1. BaScSiF (No. 129): SCAN+rVV10 mean atomic volume 24.7 Å³ per atom
2. MnMoP2 (No. 194): r2SCAN-L (remark: doubtful) mean atomic volume 13.8 Å³ per atom
3. rutile SnO2: r²SCAN mean atomic volume 12.1 Å³ per atom [experimental value: volume 11.92 Å³/atom (diffraction)]
4. USb2 (No. 129): GGA-PBEsol mean atomic volume 25.6 Å³ per atom [experimental value: volume 26.59 Å³/atom (diffraction)]
5. In3AlP2Sb2 (No. 38), [100] axis strained uniaxially by +1%: r²SCAN mean atomic volume 28.9 Å³ per atom
6. Ta2NbMo5 (I4/mmm): r²SCAN mean atomic volume 16.4 Å³ per atom
7. AlB2-type BaGa2: SOGGA11 mean atomic volume 31.1 Å³ per atom
8. Sc2IrCoGa4 (No. 38), +2% equibiaxial strain in (001): SevenNet-0 (machine-learned potential) mean atomic volume 16.6 Å³ per atom
9. In5N2Sb3 (Imm2), +0.8% uniaxial strain along [010]: PET-OMAD-S (machine-learned potential) mean atomic volume 23.1 Å³ per atom
10. TaNbFe (Fmmm): SevenNet-l3i5 (machine-learned potential) mean atomic volume 15.9 Å³ per atom
11. MgTcF6 (No. 148): r²SCAN (remark: doubtful: two programs disagree under PBEsol) mean atomic volume 12.8 Å³ per atom
12. ScPt5Pb2 (No. 139): GGA-PBEsol mean atomic volume 19.9 Å³ per atom